[r2SCAN+rVV10] Hf2AgNi (Amm2): V/N = 17.7 A^3/atom
[HSE06] potassium cyanide (Cc) (remark: doubtful: the cell isn't fully relaxed): V/N = 23.3 A^3/atom
[PET-OMAD-S (machine-learned potential)] Cr3 Ge1 (Pm-3n): V/N = 11.6 A^3/atom
[r2SCAN] FrPb2F5 (I4/mmm): V/N = 19.9 A^3/atom
[HSE06] As1 Ba1 H1 Hg1 (P4/nmm) (remark: doubtful: it relaxed to a cell whose proportions differ from the given one's by over 8%): V/N = 23.1 A^3/atom
[PBEsol] Mo2 Ti3 (R-3m), +2% (0001) biaxial strain: V/N = 16.1 A^3/atom
[PBEsol] In6GaSb2As5 (R3m): V/N = 29.1 A^3/atom
[r2SCAN+SOC] Ba2La4SO7 (R3m), +3% biaxial strain in the (0001) plane: V/N = 22.5 A^3/atom
[r2SCAN] Be1 Cu1 P1 (R-3m): V/N = 12.5 A^3/atom
[PET-MAD-S 1.6 (machine-learned potential)] Ca1 Cd2 Te5 Zn2 (R3m), -0.75% [0001] uniaxial strain: V/N = 33.9 A^3/atom
[mBEEF] Li2 Ra1 Se4 Sn1 (I-42m): V/N = 28.5 A^3/atom
[r2SCAN] TiMo6 (R-3m): V/N = 15.6 A^3/atom
[rVV10] F6 In2 Ti1 (C2/m): V/N = 17.5 A^3/atom
[SevenNet-l3i5 (machine-learned potential)] Ge1 Mg3 O8 Zn3 (C2/m): V/N = 10.5 A^3/atom
[PBEsol] lithium orthotellurate (R-3): V/N = 8.8 A^3/atom [measured: volume = 9.69 Å³/atom (diffraction)]
[r2SCAN+SOC] Cu2 Sn3 (P-3m1): V/N = 21.1 A^3/atom
[r2SCAN] Ag1 In1 Ti6 (Pm-3): V/N = 17.3 A^3/atom
[r2SCAN] Ga1 O1 Y3 (Pm-3m): V/N = 20.6 A^3/atom
[MACE-MPA-0 (machine-learned potential)] Cu1 Ga3 P2 Se2 (P-4m2): V/N = 21.8 A^3/atom
[rVV10] Al3 Pb1 Ta2 (Fmmm): V/N = 22.9 A^3/atom
[HSE06] Cu1 Rh2 Y2 (Immm): V/N = 19.3 A^3/atom
[SCAN+rVV10] C4 Mo1 Si1 V2 (P3m1), -1% (0001) biaxial strain: V/N = 11.3 A^3/atom
[optB88-vdW] Hf3TaAl2C2 (P3m1): V/N = 16.1 A^3/atom
[r2SCAN] Al2 Au3 Ta1 (P4/mmm): V/N = 16.4 A^3/atom
[r2SCAN] ordered GaAlSTe1.5Se0.5 (P1): V/N = 28.2 A^3/atom
[r2SCAN] Al1 Gd3 O1 (P-4m2): V/N = 21.9 A^3/atom
[GFN1-xTB (tight binding)] ordered In0.2Al0.8P0.6As0.4 (Imm2), -3.6% (001) biaxial strain: V/N = 21.5 A^3/atom
[r2SCAN+rVV10+SOC] Hg1 Pb1 S2 (Amm2): V/N = 24.1 A^3/atom
[PBEsol] ordered Hg0.25Cd0.75S (R3m): V/N = 24.9 A^3/atom
[PBEsol] ordered PbS0.25Se0.5Te0.25 (R3m): V/N = 28.9 A^3/atom
[r2SCAN+rVV10] Ni2 Rh1 Zr3 (P4/mmm): V/N = 16.6 A^3/atom
[vdW-DF-cx] Cl6 In1 La1 Li1 Na1 (R3): V/N = 28.1 A^3/atom